1. Be2SSe (I-42d, No. 122), -1% (100) biaxial strain: DFT-HSE06 lattice constant c 9.887 Å, density 3.481 g/cm³, mean distance to the nearest neighbour 2.129 Å, shortest distance from S to its first shell of neighbours 2.102 Å, longest distance from S to its first shell of neighbours 2.104 Å, strain normal to the (100) plane 0.760 %
2. GaKSe2 (I-42d, No. 122): DFT-HSE06 (remark: doubtful: two programs disagree under PBEsol) lattice constant c 8.943 Å
3. Al3PtFe2 (P4/mmm, No. 123), [100] axis strained uniaxially by -2%: DFT-r2SCAN lattice constant c 8.702 Å, density 8.721 g/cm³, mean distance to the nearest neighbour 2.477 Å, shortest distance from Al to its first shell of neighbours 2.431 Å, longest distance from Al to its first shell of neighbours 2.972 Å, mean transverse strain 0.892 %
4. La2TiZnAs2O2 (P-4m2), +1.5% uniaxial strain along [100]: DFT-r2SCAN lattice constant c 9.190 Å, density 6.135 g/cm³, mean distance to the nearest neighbour 2.464 Å, shortest distance from As to its first shell of neighbours 2.556 Å, longest distance from As to its first shell of neighbours 2.577 Å, mean transverse strain -0.424 %
5. CaB2F8 (P-3m1, No. 164): rev-vdW-DF2 (remark: doubtful) lattice constant c 4.954 Å
6. ZnV2O4 (I41/amd), +3% biaxial strain in the (100) plane: DFT-PBEsol lattice constant c 8.646 Å, density 5.182 g/cm³, mean distance to the nearest neighbour 1.978 Å, shortest distance from V to its first shell of neighbours 2.002 Å, longest distance from V to its first shell of neighbours 2.051 Å, strain normal to the (100) plane -2.683 % [experiment: unstrained ZnV2O4 (I41/amd): a = 5.953, c = 8.374 Å (1.8 K, neutron powder diffraction); unstrained ZnV2O4 (spinel, Fd-3m): density 5.16 g/cm³ (X-ray density)]
7. RuTi2Si2 (P4/mbm, No. 127), [100] axis strained uniaxially by -2.4%: DFT-r2SCAN lattice constant c 3.869 Å, density 5.818 g/cm³, mean distance to the nearest neighbour 2.444 Å, shortest distance from Ti to its first shell of neighbours 2.563 Å, longest distance from Ti to its first shell of neighbours 3.224 Å, mean transverse strain 0.902 %
8. Hg4BeSe5 (I-4, No. 82), -0.8% (100) biaxial strain: DFT-r2SCAN lattice constant c 5.946 Å, density 7.595 g/cm³, mean distance to the nearest neighbour 2.455 Å, shortest distance from Be to its first shell of neighbours 2.249 Å, longest distance from Be to its first shell of neighbours 2.253 Å, strain normal to the (100) plane 1.017 %
9. Si7C6Ge (R3m, No. 160), at 1 GPa: r2SCAN+rVV10 (remark: doubtful: the cell's symmetry or starting geometry may have kept it from a lower structure) lattice constant c 60.52 Å, density 3.491 g/cm³, change in volume -3.977 %
10. WHf4N4 (I4/m, No. 87), +3.6% (100) biaxial strain: DFT-r2SCAN lattice constant c 4.673 Å, density 13.75 g/cm³, mean distance to the nearest neighbour 2.182 Å, shortest distance from W to its first shell of neighbours 2.207 Å, longest distance from W to its first shell of neighbours 2.321 Å, strain normal to the (100) plane -2.151 %
11. In2Au4Ca (I4/mmm, No. 139), -2% (100) biaxial strain: DFT-r2SCAN lattice constant c 5.650 Å, density 12.32 g/cm³, mean distance to the nearest neighbour 2.825 Å, shortest distance from Au to its first shell of neighbours 2.782 Å, strain normal to the (100) plane 2.094 %
12. FeCo3Zn4 (P4/mmm), -3% biaxial strain in the (001) plane: DFT-r2SCAN (remark: doubtful: the run may have ended in a false, metastable or unconverged electronic or spin state) lattice constant c 15.33 Å, density 8.317 g/cm³, longest distance from Zn to its first shell of neighbours 2.654 Å, strain normal to the (001) plane 6.944 %